DFT results

Formula  Space group  System  Method  Volume [Å³/atom]  experiment
K2NiBr5  I4mm, no. 107  -  DFT (r2SCAN)  32.3  -
SbTe5  P2/m, no. 10  +2% biaxial strain in the (001) plane  hybrid DFT (HSE06)  33.0  -
TiSiC2  P3m1  -  WC  11.6  -
chalcopyrite silver aluminum diselenide  -  -2% uniaxial strain along [100]  PET-OMAD-S (machine-learned potential)  24.0  unstrained AgAlSe2 (I-42d): volume 23.83 Å³/atom (diffraction)
GaAlNP  P2221, no. 17  -  DFT-PBEsol  15.1  -
LaRuSn3  I4mm, no. 107  -  DFT-PBEsol  24.5  LaRuSn3 (Pm-3n): volume 23.34 Å³/atom (diffraction)
ordered ZrVSi0.25Ge0.75  I4mm, no. 107  -  r2SCAN+SOC  16.7  -
barium aluminum tantalate  Fm-3m, no. 225  at 5 GPa  rSCAN  12.3  -